* MnInGe [No. 107]: SCAN+rVV10 total magnetic moment per atom 1.06 μ_B/atom
* Ag2In2S3Te [C2]: DFT-HSE06 atomic volume 26.9 Å³/atom
* Na2ZnF4 [I4/mmm]: DD-PBE0 computed lowest direct bandgap 10.95 eV
* FeZn₁₂ [No. 204]: DFT-r2SCAN N(E) within ~0.4 eV of E_F 0.336 states/eV per atom, spin polarisation in the vicinity of the Fermi level -6.13 %, maximum site-projected spin moment 2.587 Bohr magnetons
* ordered Mo₂In₀.₅Al₀.₅C [No. 187]: DFT (LDA) ΔH_f -0.15 eV per atom
* MoReSe₂Te₂ [No. 187]: rev-vdW-DF2 a-axis length 3.478 Å, lattice parameter c 13.25 Å, density 8.319 g/cc, mean NN distance 2.628 Å
* Y3InAlN5 [R3m]: PET-OMat-S (machine-learned potential) min. optical phonon freq. at Γ (imag. as negative) 69.63 cm^-1
* C₁₄H₄S₁₂ [No. 2], pressurized to 4 GPa: rVV10 min. optical phonon freq. at Γ (imag. as negative) 65.41 cm^-1
* Ru₂CoNi₂Al₃ [No. 160], uniaxial [11̄00] strain of +1%: HSEsol (remark: doubtful: the cells may be in different spin or electronic states, so their differences needn't come from the stated change) total magnetic moment per atom 0.40 μ_B/atom
* SbSO [I4/mmm]: LAK computed E_gap 0.25 eV
* K4InBrCl4 [Cm], +1.2% biaxial strain in the (001) plane: AM05 computed E_gap 3.30 eV
* BaBiO3 [Pm-3m]: DFT-PBEsol atomic volume 16.5 Å³/atom; vs observed: BaBiO3 (C2/m): volume 16.51 Å³/atom (diffraction)